| compound | space group | case | method | remark | result | experiment |
|---|---|---|---|---|---|---|
| tetragonal Zr2Ga | I4/mcm, No. 140 | - | r2SCAN+D4 | - | magnetization M 0.00 μ_B/atom | - |
| orthorhombic CsGdZnTe3 | Cmcm, No. 63 | - | r2SCAN+rVV10 | - | spin moment of gadolinium 7.02 μ_B | - |
| tetragonal KAg2SbS4 | I-42m, No. 121 | - | HSEsol | - | atomic volume 24.8 Å3/atom | volume = 25.01 Å³/atom (diffraction) |
| zinc blende mercury telluride | - | - | PBE | - | calculated E_g 0.00 eV | band gap = 0.0 eV (zincblende, 298 K, zero-gap, direct) |
| GdC2 | I4/mmm | - | B3LYP | in its own antiferromagnetic order | magnetization M 0.00 μ_B/atom | - |
| NdB6 | Pm-3m | - | PBE | - | incompressibility 175 GPa | bulk modulus = 205 GPa (200 K, from elastic constants) |
| half-Heusler hafnium nickel tin | - | - | optB88-vdW | - | length of lattice vector a 6.102 Å | a = 6.083 Å (AgAsMg type, powder) |
| rhombohedral CuCrO2 (cuprous chromite) | R-3m, No. 166 | - | optB86b-vdW | - | c33 474 GPa; c44 31.3 GPa; c66 58.8 GPa | C33 = 470 GPa (experimental value quoted from Aktas et al.) |
| monoclinic SnGeS3 | P2_1/c, No. 14 | - | AM05 | - | atomic volume 27.5 Å3/atom | volume = 24.47 Å³/atom (diffraction) |
| scheelite-type calcium molybdate | I4_1/a, No. 88 | - | PET-MAD (a learned potential that was trained on r2SCAN), at its own relaxed structure and not DFT's | - | formation enthalpy -2.75 eV per atom | formation enthalpy = -369.5 kcal/mol (298 K) |
| c-zirconia | - | - | vdW-DF-cx | - | atomic volume 10.9 Å3/atom | volume = 11.34 Å³/atom (diffraction) |
| β-SrCN2 | R-3m | on the r2SCAN structure | G0W0 from HSE06 | - | calculated smallest direct gap 6.83 eV | - |